Calculated properties

rhombohedral ordered CdS0.4Se0.2Te0.4 in R3m, (0001) biaxial strain, ε∥ = +2%, ε⊥ = 0 / PBEsol / elastic strain energy 6.780 meV/atom / ⟨σ∥⟩ (tension positive) 2.035 GPa
orthorhombic Pb3HfNb2O9 in Cmmm, (001) biaxial strain, ε∥ = +1%, ε⊥ = 0 / PBEsol / density of states within about 0.4 eV of the Fermi energy 0.318 states/eV per atom / elastic strain energy 3.408 meV/atom / ⟨σ∥⟩ (tension positive) 4.281 GPa
AgCu2Sn in P-6m2, -0.8% biaxial strain in the (0001) plane / r²SCAN / strain perpendicular to the (0001) plane 0.681 %
damiaoite (PtIn2) / PET-MAD-S 1.6 (machine-learned potential) / volume 21.9 Å³ per atom; vs measured: volume = 21.48 Å³/atom (diffraction)
orthorhombic CaInCo2Al8 in Cmmm / MACE-MPA-0 (machine-learned potential) / lowest zone-centre optic mode frequency (negative when imaginary) 28.28 1/cm
tungsten disulfide, free-standing 2D crystal / HSE06 / calculated bandgap 2.30 eV
rhombohedral Nd2Mo2Fe15 in R-3m / PBE / volume 14.0 Å³ per atom
8H-ZnS in P63mc, -1.5% biaxial strain in the (10-10) plane / Stillinger-Weber (force field) / volume 19.5 Å³ per atom; vs measured: unstrained ZnS (8-layer polytype, P63mc): volume = 19.71 Å³/atom (diffraction)
hexagonal CsNiI3 in P63/mmc / PBE / net spin moment 0.00 μ_B/atom
tetragonal ordered Ni3Ge0.5Si0.5 in P4/mmm, under uniaxial strain of +1% in the [001] direction / r²SCAN / calculated bandgap 0.00 eV
hexagonal ordered Ba0.5Sr0.5HfS3 in P-6m2, in the BaSrTi2S6 lattice / PBE / average nearest-neighbor distance 2.676 Å / ⟨dNN⟩ (Hf site, 6-fold coordination) 2.506 Å
Na2MgF4 in I4/mmm / PET-MAD-S 1.6 (machine-learned potential) / volume 12.4 Å³ per atom
rhombohedral silicon carbide in R3m / PBE / density of states within about 0.2 eV of the Fermi energy 0.220 states/eV per atom
In2AlP2Sb in Imm2 / PBEsol / lattice constant a 4.191 Å / lattice parameter b 4.235 Å / unit-cell edge length c 17.88 Å / calculated density 4.609 g/cm³ / average nearest-neighbor distance 2.527 Å
tetragonal LaCo2GeSi in I4mm / MACE-MPA-0 (machine-learned potential) / Hill-averaged shear modulus GH 67.01 GPa / isotropic Young's modulus in the Voigt–Reuss–Hill (VRH) scheme 167.0 GPa / C11 194.2 GPa / C12 58.14 GPa / C13 79.15 GPa / C33 164.8 GPa
Heusler MnNi2Sb in Fm-3m / PBEsol / density of states within about 0.4 eV of the Fermi energy 0.545 states/eV per atom / near-EF spin polarization -10.25 % / largest atomic spin magnetic moment 3.374 μB
Al7P3As2Sb2 in R3m, -3% biaxial strain in the (0001) plane / r²SCAN / strain perpendicular to the (0001) plane 1.514 %
orthorhombic H2HgGeO4 in Pmc21, in the H2HgSiO4 lattice / r²SCAN (remark: doubtful: a control may not isolate what it is meant to, or may not be quite as described) / average electron effective mass 0.28 m0
hexagonal TaMo4CN4 in P-6m2 / PET-OMAD-S (machine-learned potential) / volume 10.1 Å³ per atom
MgZnO2 in R3m / PBEsol / lattice constant a 3.234 Å / unit-cell edge length c 15.71 Å / calculated density 4.260 g/cm³ / average nearest-neighbor distance 1.969 Å / smallest separation between any zinc atom and another atom 1.971 Å
rhombohedral ordered RuGe0.25Si0.75 in R3, (11-20) biaxial strain, ε∥ = +3.6%, ε⊥ = 0 / PET-MAD-S 1.6+D3(BJ) (machine-learned potential) (remark: without LO-TO splitting) / maximum zone-center phonon frequency (no LO-TO splitting) 392 1/cm
zinc-blende SiGe in F-43m, +1.12% shear strain between [110] and [001] / PBEsol / lowest zone-centre optic mode frequency (negative when imaginary) 404.3 1/cm
α-dicalcium silicate in P-3m1 / rigid-ion Morse (force field) / relative energy E_rel (reference: Pnma structure) 75.66 meV/atom
zinc-blende mercury sulfide / Stillinger-Weber (force field) / volume 25.1 Å³ per atom; vs measured: volume = 25.05 Å³/atom (diffraction)